Simulation summary

gold (Au) (Fm-3m) / revPBE / V/N 18 Å^3/atom [observed: volume 16.96 Å³/atom (diffraction)]
GeSi₂O₆ (C222), [001] axis strained uniaxially by -1.5% / rigid-ion Morse (force field) / V/N 15 Å^3/atom
ordered Sn₀.₂₅Si₀.₂₅Ge₀.₅ (I-42d), ε_biax = -3% in the (001) plane / PBEsol / V/N 24 Å^3/atom
indium oxide bromide (InOBr) (Fddd) / SevenNet-0+D3(BJ) (machine-learned potential) / V/N 18 Å^3/atom
Pt-Ni compound PtNi₃ (C2/m) / PBE / V/N 12 Å^3/atom
rock-salt BaSe (Fm-3m), +2.4% biaxial strain in the (001) plane / MACE-MPA-0 (machine-learned potential) / V/N 39 Å^3/atom [observed: unstrained BaSe (Fm-3m): volume 35.94 Å³/atom (diffraction)]
Fe-Co-Ni compound Fe₂Co₃Ni₃ (P-4m2), ε_biax = -2% in the (001) plane / MEAM (force field) / V/N 11 Å^3/atom
HfTi3N2 (Pmn21), +1.2% biaxial strain in the (001) plane / PET-OMAD-S (machine-learned potential) / V/N 13 Å^3/atom
manganese silver nitride Mn₃AgN (P-4m2), ε_biax = -2% in the (001) plane / PET-OMat-S (machine-learned potential) (remark: doubtful) / V/N 13 Å^3/atom [observed: unstrained Mn3AgN (Pm-3m): volume 12.99 Å³/atom (diffraction)]
CsCl-type TiCu, P4/mmm before relaxation / EAM (force field) / V/N 15 Å^3/atom [observed: TiCu (P4/mmm): volume 14.08 Å³/atom (diffraction)]
chromium vanadium arsenide CrVAs₂ (P-3m1) / PBEsol / V/N 15 Å^3/atom
calcium iron phosphide CaFe₂P₂ (I4/mmm) / PET-OMat-S (machine-learned potential) / V/N 14 Å^3/atom [observed: volume 14.84 Å³/atom (diffraction)]
ordered Zn₀.₅Cd₀.₅ (Pm-3m), at 1 gigapascals / r2SCAN / V/N 18 Å^3/atom
fluorite-type CoSi2 (Fm-3m) / PET-OMat-S (machine-learned potential) / V/N 13 Å^3/atom [observed: volume 12.87 Å³/atom (diffraction)]
indium(II) telluride (InTe) (P-6m2) / PET-OMat-S+D3(BJ) (machine-learned potential) / V/N 35 Å^3/atom [observed: InTe (Fm-3m): volume 29.22 Å³/atom (diffraction)]
Au-In compound Au₂In (P6₃/mmc) / PBE / V/N 20 Å^3/atom